Calculated properties

Compound, Symmetry, System, experiment, Method, Result
α-PtO2, P-3m1, compare: structure, PtO2 (phase not stated): formation enthalpy = -134 kJ/mol (298 K), PBE, DFT-PBE atomic volume 14.72 Å³ per atom; PBE formation energy -0.478 eV/atom
NaPbF3, R3c, compare: mixture, -, PBE, DFT-PBE atomic volume 17.26 Å³ per atom; PBE formation energy -2.493 eV/atom
HfO2, P-62m, compare: structure, "HfO2 (P21/c): volume = 11.53 Å³/atom (diffraction); HfO2 (phase not stated): formation enthalpy = -271.5 kcal/mol, or -3.924 eV/atom (298 K)", PBE, DFT-PBE atomic volume 10.01 Å³ per atom; PBE formation energy -3.287 eV/atom
NbNTe, P4/nmm, compare: mixture, -, PBE, DFT-PBE atomic volume 20.43 Å³ per atom; PBE formation energy -0.560 eV/atom; highest PBE-calculated magnetic moment on any atom 0.00 μ_B